DFT results

ordered In₀.₅AlGa₀.₅S₃ in R3, no. 146 was studied in LDA, where its mean electron mass equals 0.16 electron masses. Within GGA-PBEsol, RuHfSr₂O₆ in P4/mmm, no. 123 (remark: not the ground state) is found to have an energy of formation of -2.7 eV per atom. Within SevenNet-0 (machine-learned potential), ordered SrHf₀.₅Ti₀.₅O₃ in Amm2, no. 38 (-2.4% biaxial strain in the (010) plane, other dimensions held) is found to have an energy relative to the unstrained cell of 16.89 meV/atom and a mean in-plane stress, positive in tension of -9.008 GPa. Within GGA-PBEsol, Nb2TaN3 in P-6m2 is found to have a volume of 11 Å³ per atom. Within MACE-MPA-0 (machine-learned potential), Cr₄AlAuS₈ in F-43m, no. 216 is found to have a lowest optical phonon at the zone centre (negative if imaginary) of 59.66 cm⁻¹. InLaLi₂ in Fm-3m, no. 225 was studied in GGA-PBE, where its energy of formation equals -0.3 eV per atom. InSc₂ in P6₃/mmc, no. 194 (+1% biaxial strain in the (11-20) plane) was studied in SCAN, where its density of states within about 0.2 eV of the Fermi level equals 1.270 states/eV per atom. ordered In₀.₅Ga₀.₅P₀.₇₅As₀.₂₅ in R3m, no. 160 was studied in optB88-vdW, where its calculated smallest direct gap equals 0.237 eV. Within PBE+D3(BJ), Ta₂GaBiSe₈ in P2, no. 3 is found to have an energy of formation of -0.5 eV per atom. strontium aluminum niobate in P4/mmm, no. 123 (on the lattice of Sr2RuNbO6) was studied in GGA-PBEsol, where its calculated band gap equals 2.3 eV. Within GGA-PBE, Ni₅PtMn₂ in Pmmm, no. 47 (+1% uniaxial strain along [100]) is found to have a net moment of 1.2 μB per atom. Within GGA-PBEsol, ScYAl2O6 in R3 is found to have a volume of 10 Å³ per atom. B₂NP in P-3m1, no. 164 was studied in LDA, where its volume equals 8 Å³ per atom. Within optB88-vdW, GaInScN₃ in Imm2, no. 44 (-2.4% biaxial strain in the (001) plane) is found to have an energy relative to the unstrained cell of 8.123 meV/atom and a mean in-plane stress, positive in tension of -3.925 GPa. Al₄CoIr in Cmmm, no. 65 (+0.75% uniaxial strain along [100]) was studied in MACE-MPA-0 (machine-learned potential), where its volume equals 16 Å³ per atom. Within HSE06@PBE, tetragonal hafnium dioxide (+1.5% uniaxial strain along [001]) is found to have a calculated smallest direct gap of 6.586 eV. Measurements on unstrained HfO2 (monoclinic, P21/c) find a smallest direct gap of 5.61 eV (powder, 300 K, diffuse reflectance).